Calculated properties

Crystal	Space group	Case	Functional	Remark	Result	measured
Cr2 In1 N3 Y6	C2/m	-	PBEsol+DMFT	not the ground state	calculated band-gap energy 0.00 eV	-
Cr1 Ni4	I4/m	-	MACE-MPA-0 (machine-learned potential)	-	volume 11.1 Å^3/atom	-
Cu1 Ge1 Ta1	I4/mmm	-	PBEsol	-	formation energy per atom -0.24 eV atom⁻¹	-
Rh2 Ru1 Ti1	P4/mmm	-	HSE06	without LO-TO splitting	maximum zone-center phonon frequency (no LO-TO splitting) 224 cm-1	-
Sr3VPO8	R3m	at 2.5 GPa	PBEsol	-	lowest Γ-point phonon frequency excluding acoustic modes (imaginary reported as negative) -65.32 cm-1	-
kesterite-type Cu₂ZnSnS₄	-	-3% uniaxial strain along [001]	PBEsol+D3(BJ)	-	E_strain 2.700 meV atom⁻¹; uniaxial normal stress (compression negative) -1.418 GPa	-
ordered Ta₀.₅Nb₀.₅W	Fm3̄m	-	SevenNet-0 (machine-learned potential)	-	compression modulus 253 GPa	-
NaPH2	Imm2	-	PET-MAD-S 1.6 (machine-learned potential)	-	formation energy per atom -0.24 eV atom⁻¹	-
Al1 Cu1 Pd1 Rh1	F4̄3m	+3% biaxial strain in the (111) plane	PBEsol	without LO-TO splitting	maximum zone-center phonon frequency (no LO-TO splitting) 314 cm-1	-
La2 Mn1 N1 Zn1	P4/mmm	-	PET-OMat-S (machine-learned potential)	-	formation energy per atom -0.62 eV atom⁻¹	-
In1 S1 Se1 Ti1	R3m	-	r²SCAN	-	density of states N(E) averaged over approximately E_F ± 0.2 eV 0.556 states/eV per atom; average Fermi velocity 4.023 10⁵ m/s	-
Al2 Cu1 Ni1	P3m1	-	EAM (force field)	doubtful: it relaxed to a cell whose proportions differ from the given one's by over 8%	compression modulus 79 GPa	-
Ba1 Cu2 Ge2 La1	P4mm	-	HSE06	without LO-TO splitting	maximum zone-center phonon frequency (no LO-TO splitting) 191 cm-1	-
Sb2SO6	C2/c	-	PBEsol	-	Debye temperature from elastic constants 276.1 K	-
Al1 Ga3 N1 P2 Sb1	Pmm2	-	WC	-	density of states N(E) averaged over approximately E_F ± 0.4 eV 0.115 states/eV per atom; formation energy referenced to the Pmm2 phases of Ga₃AlSb₃N and Ga₃AlP₃N 5.815 meV atom⁻¹	-
Cd4GeS5	I4/mmm	-	PBEsol	doubtful: differences from other cells or methods may come from unequal k-meshes, smearings or other settings	elastic stiffness c44 32.80 GPa	-
In1 Pd3	Pm3̄m	-1% uniaxial strain along [001]	r²SCAN	-	mass density 11.28 g cm⁻³; mean distance to the closest neighbouring atom 2.820 Å; d_min(In–first shell) 2.820 Å; longest In–neighbour distance in the first coordination sphere 2.841 Å; average Poisson strain 0.458 %	-
SbAlF6	R-3	-	r²SCAN	doubtful	direction-averaged hole mass m_h (harmonic mean) 3.800 mₑ	-
SrMgAu2In2	P-3m1	-	SevenNet-0 (machine-learned potential)	-	volume 24.8 Å^3/atom	-
ordered CdSe₀.₇₅Te₀.₂₅	Pm	-	r²SCAN	-	formation energy per atom -0.70 eV atom⁻¹	-
chalcopyrite CuAlSe2	I-42d	+1.5% uniaxial strain along [110]	PET-OMat-S (machine-learned potential)	-	volume 22.3 Å^3/atom	unstrained CuAlSe2 (I-42d): volume = 21.54 Å³/atom (diffraction)
D022 TaAl₃	-	-0.5% biaxial strain in the (100) plane	PET-OMat-S (machine-learned potential)	without LO-TO splitting	maximum zone-center phonon frequency (no LO-TO splitting) 350 cm-1	-
O3 Pb1 Si1	Pm3̄m	-3% biaxial strain in the (001) plane	PBEsol	without LO-TO splitting	maximum zone-center phonon frequency (no LO-TO splitting) 653 cm-1	-
Ag1 Au1 Ca1 Ge1 Si1	C222₁	-	PET-MAD-S 1.6 (machine-learned potential)	-	polycrystalline transverse sound velocity 2.135 km/s; Debye temperature from elastic constants 264.1 K	-